Simulation summary

r2SCAN meta-GGA gives monoclinic Ca2Fe2Ge2N [C2/m, monoclinic] a volume per atom of 17 Å³/atom. r2SCAN meta-GGA predicts that the (013) surface of BaPd2Bi2 [P21/m] has a work function φ of 3.6 eV. r²SCAN, for its lowest face gives TiV2C3 [C2/m] a surface energy γ of 1.47 J/m2 and a WF of 4.03 eV. DD-RSH-CAM with spin-orbit coupling gives monoclinic BiInS3 [P21/m, monoclinic] a calculated band gap of 1.6 eV. Measurements on BiInS3 (Pnma) find a band gap of 1.3 eV (film, 500 nm, optical absorption). r2SCAN meta-GGA predicts that hexagonal Sc3GaN2 [P63/mmc, hexagonal] has a bulk modulus of 138 GPa. r²SCANh predicts that tetragonal NbCd8GaSn4Ge2P16 [I-4, tetragonal] (without spin polarization) has a crystallographic density Dx of 4.69 g/cm³. DD-r²SCANH with spin-orbit coupling gives Y3GaS6 [Cmc21] a bandgap difference (lowest direct − fundamental, DD-r2SCANH) of 0.03 eV. PBEsol against the same mixture relaxed again gives orthorhombic Y3Fe2Si3 [Cmcm, orthorhombic] (compare: mixture) an energy above the competing phase assemblage at the GGA-PBEsol level of -36 meV per atom. r2SCAN meta-GGA predicts that the (201) surface of Sr2FeCrAsO3 [P4/nmm] (remark: perhaps lowered by a distortion) has a specific surface energy of 1.1 J/m2. r2SCAN meta-GGA predicts that the orthorhombic Fe3Al2Si4(1 1 4) surface [Cmcm, orthorhombic] (without spin polarization) has a work function φ of 4.7 eV. r2SCAN meta-GGA gives the (112) surface of Fe7Ga [P4/mmm] a work function φ of 4.8 eV. DFT (PBEsol) gives the (100) surface of ZrNi4In [F-43m] (no spin) a work function φ of 3.9 eV. r2SCAN meta-GGA gives monoclinic Hf2TaC3 [C2/m, monoclinic] a calculated band gap of 0.0 eV. r²SCAN+rVV10 gives the La2Zr2O7 pyrochlore(1 1 0) surface a specific surface energy of 1.5 J/m2. r2SCAN meta-GGA predicts that the (130) surface of CaPtIn2 [Cmcm] has a work function φ of 3.8 eV. HSE06 hybrid DFT predicts that orthorhombic YGaSe3 [Cmc21, orthorhombic] has a calculated Eg^dir of 2.11 eV. r2SCAN meta-GGA gives the orthorhombic ZrFeIr(0 1 1) surface [Imma, orthorhombic] a specific surface energy of 2.4 J/m2. r²SCAN+rVV10 gives NiO [Fm-3m] an elastic shear modulus of 103 GPa and a modulus of elasticity of 267 GPa. Experimentally, it has a shear modulus of 84 GPa (298 K, fully dense) and a Young's modulus of 231.9 GPa (single crystal, 298 K). r²SCANh predicts that cubic IrAsSe [P213, cubic] has a calculated band gap of 2.1 eV. r2SCAN meta-GGA gives rhombohedral Bi2TeS2 [R3m, rhombohedral] a crystallographic density Dx of 6.76 g/cm³, a decomposition energy ΔEd (compound minus competing phases) of 19 meV per atom and a cohesive energy of 2.91 eV/atom. r2SCAN meta-GGA gives bismuth dissolved at low concentration in MAX-phase Hf2SnN a solution energy of Bi of 1.07 eV, a ΔH_sol(Bi) at saturation of 1.07 eV and a volume change per Bi solute atom of 1.9 Å^3. r2SCAN meta-GGA predicts that HfTiB4 [P6/mmm] has a ΔHf of -1.1 eV/atom. HSE06 hybrid DFT predicts that rhombohedral Pb4Hf3TeO13 [R3m, rhombohedral] has a calculated Eg^dir of 3.22 eV and a bandgap calculated with spin–orbit coupling (SOC) of 2.36 eV. r²SCAN, harmonic predicts that rhombohedral Ba9Sc2Si6O24 [R-3, rhombohedral] has a softest optical mode frequency at the Γ point (r2SCAN, negative for an unstable mode) of 50 cm^-1, a highest Γ-point phonon frequency without LO-TO splitting (r2SCAN) of 1007 cm^-1, a DFT (r2SCAN) frequency of the lowest-lying period-doubling lattice mode (imaginary taken as negative) of 34 cm^-1, a max. imag. phonon freq. (r2SCAN, listed as negative, 0 if none) of 0 cm^-1, a highest frequency in the r²SCAN phonon dispersion of 1062 cm^-1 and a r2SCAN phonon frequency averaged over all modes of 374 cm^-1.